Simulation summary

Crystal; Symmetry; Theory; Atomic volume [Å³ per atom]; lab value
fluorite-type Al₂Cu; -; PET-OMAD-S (machine-learned potential); 16; Al2Cu (I4/mcm): volume 14.96 Å³/atom (diffraction)
Ga₂AlP₃; I4̄m2; DFT (r2SCAN); 21; -